First-principles data

Q: What does DD-PBE0 give for rhombohedral WS2 (strained +3% in shear between [1-100] and [11-20])?
A: The calculated lowest direct band-gap energy E_dir is 2.272 eV.
As measured, unstrained WS2 (3R, R3m) has a smallest direct gap of 2.06 eV (77 K, A exciton transition energy, exciton binding not added).

Q: What does HISS+SOC give for Ag2Bi2O2SSe [P4mm]?
A: The calculated lowest direct band-gap energy E_dir is 1.551 eV.

Task: estimate the evGW0@r2SCAN result for Cd3ZnSe4 [P-4m2].
Answer: calculated lowest direct band-gap energy E_dir 1.662 eV

Task: estimate the HSEsol result for CsRb2BiF6 [R3].
Answer: calculated lowest direct band-gap energy E_dir 6.217 eV, modulus of rigidity (Hill average) 8.33 GPa, Young's modulus (Voigt–Reuss–Hill average) 22.31 GPa, elastic stiffness constant C11 45.21 GPa, elastic stiffness constant C12 27.60 GPa and elastic stiffness constant C13 16.42 GPa

Q: What does DFT-PBEsol give for MgCd3SeTe3 [P3m1]?
A: The calculated lowest direct band-gap energy E_dir is 0.539 eV.

Q: What does DFT-HSE06 give for Ti2PtNiGe2 [R3m]?
A: The calculated lowest direct band-gap energy E_dir is 1.702 eV.

Q: What does DD-r2SCANH give for Al4As3Sb [Pmm2]?
A: The calculated lowest direct band-gap energy E_dir is 1.648 eV.

Task: estimate the DFT-HSE06 result for Ag2CdSiS4 [Pmn21] (+2.4% shear strain between [010] and [100]).
Answer: calculated lowest direct band-gap energy E_dir 2.208 eV, elastic strain energy 0.651 meV/atom and shearing stress 0.383 GPa
Measurements on unstrained Ag2CdSiS4 (Pmn21) find a band gap of 2.56 eV (powder, diffuse reflectance).